First-principles data

ordered Ta0.2Nb0.8P (P-6m2)
functional: PET-OMAD-S (machine-learned potential)
volume: 15.5 Å³ per atom

PtNi3Al4 (R3), at 3 GPa
functional: DFT-PBEsol
change in volume: -1.648 %

Ba2CdSnH8 (P4mm)
functional: PBE+D3
density of states within about 0.4 eV of the Fermi level: 0.074 states/eV per atom

GaAl6BAs8 (P-42m)
functional: DFT-PBE
density: 3.929 g/cm³
mean distance to the nearest neighbour: 2.372 Å
lattice constant a: 5.625 Å
lattice constant c: 11.25 Å
mean distance from the As site to its first shell of neighbours: 2.409 Å

TaNb2CN2 (Imm2), (010) in-plane biaxial strain of +2%
functional: DFT-PBE
density of states within about 0.2 eV of the Fermi level: 0.289 states/eV per atom
energy relative to the unstrained cell: 15.59 meV/atom
mean in-plane stress, positive in tension: 10.83 GPa

V2Mo2Ge3Si5 (Amm2)
functional: MACE-MPA-0 (machine-learned potential)
remark: without LO-TO splitting
highest zone-center phonon frequency: 387 cm⁻¹

LaLuO2S (P3m1), (0001) in-plane biaxial strain of +1.5%
functional: DFT-PBE
energy relative to the unstrained cell: 3.921 meV/atom
mean in-plane stress, positive in tension: 1.943 GPa

NiPd (Pm-3m)
functional: MEAM (force field)
remark: without LO-TO splitting
highest zone-center phonon frequency: 274 cm⁻¹

zirconium monotelluride (Fm-3m)
functional: MACE-MPA-0 (machine-learned potential)
energy relative to the Pnma structure: 375.2 meV/atom

Pt3Cu (Pmmm), at 7.5 GPa
functional: PET-MAD-S 1.6 (machine-learned potential)
volume: 14.1 Å³ per atom

MoZr2N3 (P-3m1)
functional: PET-OMat-S (machine-learned potential)
volume: 11.4 Å³ per atom

ilmenite zinc metastannate, (10-10) in-plane biaxial strain of +0.5%
functional: DFT-PBEsol
lattice constant c: 14.11 Å
density: 6.694 g/cm³
mean distance to the nearest neighbour: 2.035 Å
shortest distance from O to its first shell of neighbours: 2.027 Å
longest distance from O to its first shell of neighbours: 2.306 Å
strain normal to the (10-10) plane: -0.451 %
experimental value: unstrained ZnSnO3 (R-3): a = 5.284, c = 14.091 Å (powder, X-ray diffraction)

NbReS4, sheet
functional: DFT-PBE
ionization potential: 5.71 eV

θ-aluminium oxide (C2/m), (001) in-plane biaxial strain of +4.5%
functional: rigid-ion Morse (force field)
energy relative to the unstrained cell: 41.73 meV/atom
mean in-plane stress, positive in tension: 16.58 GPa

Ga2BAs3 (P3m1), at 1.5 gigapascals
functional: MACE-MPA-0 (machine-learned potential)
volume: 20.1 Å³ per atom

MnCo7 (P4/mmm), (001) in-plane biaxial strain of +2.4%
functional: PET-OMat-S (machine-learned potential)
energy relative to the unstrained cell: 6.650 meV/atom
mean in-plane stress, positive in tension: 3.698 GPa

NaW2S4 (P2/m)
functional: DFT-r2SCAN
density of states within about 0.2 eV of the Fermi level: 0.565 states/eV per atom

TaWCN (P4/mmm)
functional: PET-OMat-S (machine-learned potential)
formation energy: -0.24 eV per atom

PbZnTe2 (P3m1)
functional: DFT-PBE
density: 5.844 g/cm³
mean distance to the nearest neighbour: 2.793 Å
lattice constant a: 4.415 Å
lattice constant c: 8.884 Å
mean distance from the Zn site to its 4 nearest neighbours: 2.697 Å

Al3PAs2 (I-4m2), at the lattice parameters of Ga3PAs2
functional: MACE-MPA-0 (machine-learned potential)
shear modulus (Hill average): 37.98 GPa
Young's modulus (Hill average): 99.01 GPa
elastic constant C11: 144.1 GPa
elastic constant C12: 41.69 GPa
elastic constant C13: 67.93 GPa
elastic constant C33: 112.7 GPa

FeCoF4 (Cmmm), uniaxial [010] strain of -1.6%
functional: DFT-PBE
calculated band gap: 0.00 eV

ordered Ge0.5Si0.5S2 (I-4)
functional: DFT-PBEsol
remark: doubtful
hole mass (harmonic mean over directions): 1.103 m_e

ordered Sn0.2Si0.3Ge0.5 (I-4m2), (001) biaxial strain, ε∥ = +2.4%, ε⊥ = 0
functional: MACE-MPA-0 (machine-learned potential)
energy relative to the unstrained cell: 10.56 meV/atom
mean in-plane stress, positive in tension: 2.677 GPa

Ir2Cu3Al3 (P-6m2), at 8 gigapascals
functional: DFT-PBE
density of states within about 0.2 eV of the Fermi level: 0.399 states/eV per atom